compound	symmetry	case	theory	remark	result	expt.
pyrite-type IrO2	-	O-site N, 1/16 substitution	vdW-DF-C09	doubtful: it includes the strain energy of another functional's geometry	substitution energy E_sub 1.50 eV	-
Ru2Mo	P3m1	-	PBEsol	-	DOS within ~0.4 eV of E_F 0.923 states/eV per atom	-
PbSnO3	C2/c	-	DD-RSH-CAM	-	calculated largest energy gap near the Fermi level 3.576 eV; calculated energy gap between occupied and unoccupied states 3.576 eV	PbSnO3 (Fd-3m): band gap = 2.8 eV (powder, UV-vis diffuse reflectance)
Pb3Sn2S4Se	C2	Ge substituting for Pb (site 3 of 3), 1 in 15	r²SCAN	doubtful	substitution energy E_sub 0.94 eV	-
Ag2Pt	-	(10-11)-oriented film, thickness ≈ 11 Å, indexed as {511} in the underlying cubic cell, Pd substituted for the outermost Ag	LDA	-	DOS within ~0.2 eV of E_F 0.555 states/eV per atom	-
Sn5S2Se8	C2/m	sheet, 1 layer	rev-vdW-DF2	doubtful	electron effective mass m* 0.34 m0	-
In3ZnBa	I4mm	(100) surface, 9.4 Å thick film	r²SCAN	-	DOS within ~0.2 eV of E_F 0.572 states/eV per atom	-
Nb3S4	P-3m1	Mo substituting for Nb (site 1 of 2), 1 in 12	rVV10	-	substitution energy E_sub 1.31 eV	-
ordered W0.75Mo0.25Si2	P4/mmm	neutral Mo on the W site (site 2 of 2), relative to the pure elements, supercell of 48 atoms	PBEsol	-	E_form -0.48 eV	-
AlY2MgN	P4/mmm	neutral Mg on the Al site, relative to the pure elements, supercell of 40 atoms	r2SCAN+SOC	doubtful: it includes the strain energy of another functional's geometry	E_form 1.28 eV	-
AlCo2Ti2	P4/mbm	(100) surface, 6.8 Å thick film	PBEsol	-	surface formation energy 2.46 J/m^2	-
ordered Ba0.5Ca0.5F	R-3m	-	r2SCAN+rVV10+SOC	-	enthalpy of formation -3.15 eV/atom	-
InTi8	I4/mmm	(001) surface, 3.9 Å thick film	HSE06	-	work function φ 3.62 eV	-
Mn5Si3-type Y5Si3	-	Si-site Co, 1/12 substitution	AM05	doubtful: it includes the strain energy of another functional's geometry	substitution energy E_sub 2.36 eV	-
Sr2SbBr	I41/amd	(101) surface, 17.5 Å film	r2SCAN+D4+SOC	-	surface formation energy 0.47 J/m^2	-
GeO2	C2/m	(001) surface, 19.6 Å thick film	PBEsol	-	electron affinity 5.91 eV	-
NiPt2Ru3	Cm	(010) surface, 5.4 Å thick film	PBEsol	doubtful	work function φ 4.89 eV	-
Pd3NiCo12	P-6m2	-	PBEsol	-	volume per atom 11.3 Å3/atom	-
MgV2Ga4	I4/mmm	Ta substituting for V, 1 in 8	PBEsol	doubtful	spin polarization around the Fermi energy -1.21 %; total magnetic moment per cell 0.198 Bohr magnetons; max. atomic spin moment m_s 0.977 Bohr magnetons	-
V6CrGa	Pm-3	Si substituting for Ga, 1 in 4	PET-OMat-S (machine-learned potential)	-	substitution energy E_sub -1.17 eV	-
T′-La2CuO4	I4/mmm	As substituting for O (6-fold site), 1 in 20	r2SCAN+D3(BJ)-ATM	-	DOS within ~0.4 eV of E_F 0.152 states/eV per atom	-
Mo3S2Se4	Cm	two-dimensional crystal, N = 2 layers	LDA	doubtful	electron affinity 4.10 eV	-
Li2MgSiSeS3	Cm	-	HSE06	-	enthalpy of formation -1.22 eV/atom	-
WTa5	Cmmm	(100) surface, 13.8 Å thick film	HSE06	-	DOS within ~0.2 eV of E_F 0.975 states/eV per atom	-
Fe2Pt2Ni3	C2/m	-	PBEsol+DMFT	-	maximum long-time d-shell magnetic moment in the paramagnetic phase 2.468 Bohr magnetons; largest instantaneous d-shell moment m_inst 2.735 Bohr magnetons	-
ZrCo2Si2	I4/mmm	Zr-site Zn, 1/5 substitution	r²SCAN	-	lattice parameter along the a axis 3.725 Å; c 9.551 Å; average nearest-neighbor distance at the 16-coordinate dopant site 2.950 Å; ΔV_atom/V_atom -0.204 %	-
AgMgO2	Cmmm	-	revTPSS	-	calculated band gap 0.00 eV	-
ULi2N2	P-3m1	(11-20) surface, 8.6 Å thick film	PBEsol	-	DOS within ~0.2 eV of E_F 0.798 states/eV per atom; spin polarization around the Fermi energy 73.57 %; max. atomic spin moment m_s 1.561 Bohr magnetons	-
InAu2Th	Fm-3m	(110) surface, 7.5 Å thick film	PBEsol	-	work function φ 3.75 eV	-
AlScLu2O6	R3	Sc-site Pb, 1/4 substitution	r²SCAN	-	total magnetic moment per cell 1 Bohr magnetons; max. atomic spin moment m_s 0.176 Bohr magnetons	-
Ag16Ca6N	Im-3m	neutral vacant Ca site, 46 atoms per supercell	r²SCAN	-	DOS within ~0.4 eV of E_F 0.340 states/eV per atom	-
InLuO3	Pnma	In-site Sn, 1/8 substitution	r²SCAN	-	calculated largest energy gap near the Fermi level 3.000 eV; calculated energy gap between occupied and unoccupied states 0.000 eV	-